Computed values

At the PBEsol level, K1 Mo1 S2 (P1̄) (under uniaxial strain of -2% in the [100] direction) shows an electron effective mass m* of 0.51 m0.

At the PBE level, Pt1 Si1 (P6₃/mmc) shows a density of states within about 0.2 eV of the Fermi energy of 0.372 states/eV per atom, a mean Fermi speed of 8.535 10⁵ m/s and a ΔE (vs. Pnma phase) of 93.44 meV atom⁻¹.

According to PBE, A15 Mo3Ge (Pm-3n) has a crystallographic density Dx of 9.796 g/cm3, a mean nearest-neighbour (NN) spacing of 2.554 Å, a lattice parameter a of 4.963 Å and an average Mo-site bond length (14 nearest neighbors) of 2.884 Å. When Mo3Ge (Pm-3n) is measured, the density is 9.7 g/cm³ (cubic) and a = 4.933 Å (polycrystal).

According to r2SCAN, spinel Co₃O₄ has a largest single-site spin moment (m_max) of 2.613 Bohr magnetons. Experimentally, Co3O4 (Fd-3m) has an ordered moment of 3.26 μB (for Co²⁺ on the tetrahedral site, at 4.2 K, by neutron diffraction).

According to LAK, elpasolite Cs₂NaInCl₆ has a computed Eg of 3.96 eV. Experimentally, it has an optical gap of 4.9 eV (powder, UV-vis absorption).

At the PBE level, Mo1 Re1 S4 (P6̄m2) shows a density of states within about 0.2 eV of the Fermi energy of 0.556 states/eV per atom.

At the r2SCAN level, Ga1 O3 Sc1 (P6₃/mmc) shows an E_f of -2.99 eV/atom.

At the PBE+D3(BJ) level, As2 I2 Sc1 V1 (Cm) shows an E_f of -0.65 eV/atom.

According to PET-MAD-S 1.6 (machine-learned potential), GaAl2NSb2 (P3m1) has an atomic volume of 22.4 Å^3/atom.

At the LDA level, HfMoN2 (P4/mmm) shows a density of states within about 0.2 eV of the Fermi energy of 0.646 states/eV per atom and a mean Fermi speed of 4.973 10⁵ m/s.

According to SevenNet-l3i5 (machine-learned potential), B1 Nb1 Re1 (Fmmm) (under uniaxial strain of -1.5% in the [001] direction) has an E(ε) − E(0) of 2.307 meV atom⁻¹ and a uniaxial stress (+ tensile, − compressive) of -3.865 GPa.

At the PBEsol+D3 level, wurtzite CdSe (P6₃mc) shows a modulus of rigidity (Hill average) of 13.97 GPa, a polycrystalline Young's modulus (Hill) of 38.82 GPa, a C11 of 78.10 GPa, a C12 of 51.84 GPa and a C13 of 44.75 GPa. Experimentally, it has a shear modulus of 15 GPa (polycrystal, 298 K), a Young's modulus of 42 GPa, a C11 of 74.6 GPa, a C12 of 45.2 GPa (hexagonal, single crystal, constant electric field) and a C13 of 39.3 GPa (hexagonal, point group 6mm, single crystal).

At the MACE-MPA-0 (machine-learned potential) level, InBe4Au3 (R3) shows an atomic volume of 13.6 Å^3/atom.

According to PBE, Al1 In3 Pt2 (Cmmm) (remark: doubtful: it includes the strain energy of another functional's geometry) has an E_f of -0.53 eV/atom.

At the PBEsol level, Th2Tl (I4/mcm) shows an atomic volume of 29.8 Å^3/atom.

At the PBE+U level, Bi1 Fe2 O6 Ru1 (R3) (remark: not the ground state) shows a density of states within about 0.2 eV of the Fermi energy of 0.390 states/eV per atom, a spin polarization near the Fermi level of 95.38 % and a largest single-site spin moment (m_max) of 4.161 Bohr magnetons.